DFT results

trigonal Nb2HfC2N in P3m1
functional: optB86b-vdW
calculated bandgap energy: 0.0 eV

Hf2InC MAX phase in P63/mmc, at 12 GPa
functional: DFT (LDA)
calculated bandgap energy: 0.0 eV
lab value: Hf2InC (211 MAX phase, P63/mmc) at ambient pressure: band gap 0 eV (a metal, no gap)

cubic NaLuRuH6 (sodium lutetium ruthenium hydride) in F-43m
functional: PBEsol+DMFT
largest persistent d-electron local moment in the paramagnet: 0.046 μB
maximum instantaneous local moment of a d shell: 1.279 μB

cubic MgYPdAg intermetallic in F-43m
functional: PET-OMAD-S (machine-learned potential)
remark: without LO-TO splitting
maximum zone-center phonon frequency (no LO-TO splitting): 221 1/cm

monoclinic BaPdO3 (barium palladium oxide) in C2/m
functional: WC
mean atomic volume: 15 Å³ per atom

monoclinic Hg2Ge2Bi3As in C2
functional: DFT-PBEsol
enthalpy of formation: 0.2 eV/atom

tetragonal Au3Li intermetallic in P4/mmm, on the lattice of Au3Zn
functional: DFT-PBEsol
ρ_0 × λ (∥ c): 9.642 10⁻¹⁶ Ω m²

Ti2WAl in P4/mmm
functional: PBEsol+DMFT
largest persistent d-electron local moment in the paramagnet: 0.106 μB
maximum instantaneous local moment of a d shell: 1.613 μB
quasiparticle mass enhancement: 1.093

cubic RhAsS in P213
functional: DFT-PBEsol
mean atomic volume: 16 Å³ per atom

rhombohedral Ta3NbSe8 (tantalum niobium selenide) in R3m
functional: vdW-DF3-opt2
density of states within about 0.4 eV of the Fermi energy: 0.661 states/eV per atom

anti-Ruddlesden–Popper Bi2Ca4O
functional: DFT-HSE06
cell parameter a: 4.738 Å
c: 16.55 Å
density: 5.310 g/cm³
average distance from each atom to its closest neighbor: 2.716 Å
lab value: a = 4.719 Å

orthorhombic Al2GaP2As in Imm2
functional: DFT-r2SCAN
remark: without LO-TO splitting
maximum zone-center phonon frequency (no LO-TO splitting): 438 1/cm

trigonal Zn3MgSe2Te2 in P3m1, -1.2% biaxial strain in the (0001) plane
functional: DFT-HSE06
mean atomic volume: 27 Å³ per atom

hexagonal Al4SiC4
functional: PBE0
remark: without LO-TO splitting
maximum zone-center phonon frequency (no LO-TO splitting): 930 1/cm

monoclinic Lu2Si2O7 in C2/m
functional: r²SCAN+D3(BJ)
remark: without LO-TO splitting
maximum zone-center phonon frequency (no LO-TO splitting): 1113 1/cm

RbScTe2 in R-3m, -1% uniaxial strain along [1-100]
functional: DFT-HSE06
calculated bandgap energy: 1.6 eV